Formula	Symmetry	Case	Functional	Remark	Result	measured
Cd1 Mg2 O3	Immm	-1.5% (001) biaxial strain	optB88-vdW	doubtful	directional harmonic mean hole mass ⟨1/m_h*⟩⁻¹ 1.311 m_0	-
h-MgO	P63/mmc	-	HSE06@PBE	-	theoretical smallest valence-to-conduction band gap at the same k-point 5.011 eV	MgO (Fm-3m): band gap 7.7 eV (direct, optical)
SnCSi2O8	C2	-	PBE	-	average volume per atom 12.7 Å^3/atom	-
lonsdaleite elemental silicon	-	-1% strain applied along the [1-100] axis	LDA	-	strain energy 1.085 meV atom⁻¹; uniaxial stress (tension positive) -1.776 GPa	-
Co2 Fe1	C2/m	-	PW91	-	theoretical E_g 0.00 eV	-
Mo2SSe3	-	sheet, +3.2% uniaxial strain along a shortest lattice vector	PBEsol	doubtful	E_vac − E_CBM 3.90 eV	-
hexagonal lanthanum sesquioxide	-	external pressure of 3 GPa	GW (G0W0@PBE)	-	theoretical smallest valence-to-conduction band gap at the same k-point 5.546 eV	La2O3 (C-form, Ia-3): optical gap 5.6 eV (film, onset of strong absorption, UV absorption edge)
Mo3 S1 Se3 Te2	-	two-dimensional crystal	revPBE	doubtful	E_vac − E_CBM 3.71 eV	-
Al1 N5 Y4	R-3m	-	optB88-vdW	doubtful: it includes the strain energy of another functional's geometry	formation energy per atom -1.98 eV/atom	-
ordered Ga0.2Al0.8As	R3m	+3.6% (0001) biaxial strain	GFN1-xTB (tight binding)	-	strain energy 20.68 meV atom⁻¹; average in-plane normal stress (+ tensile, − compressive) 3.911 GPa	-
C1 Hf1 N1 Ti1	P4/mmm	-	PBE	-	single-crystal elastic constant C13 113.0 GPa; single-crystal elastic constant C33 617.1 GPa; single-crystal elastic constant C44 191.3 GPa; polycrystalline Poisson's ratio ν (Hill average) 0.194; polycrystalline longitudinal sound velocity 7.414 km/s; transverse acoustic velocity v_T in polycrystalline form 4.568 km/s	C1 Hf1 N1 Ti1 (alloy, Fm-3m): Poisson's ratio 0.21 (sound velocity)
Ba2 I1 Sb1	P4/mmm	at the lattice parameters of Pb2SbI	PBE	-	electronic density of states near the Fermi level (within about 0.2 eV) 0.197 states/eV per atom; average Fermi velocity 3.905 10⁵ m/s	-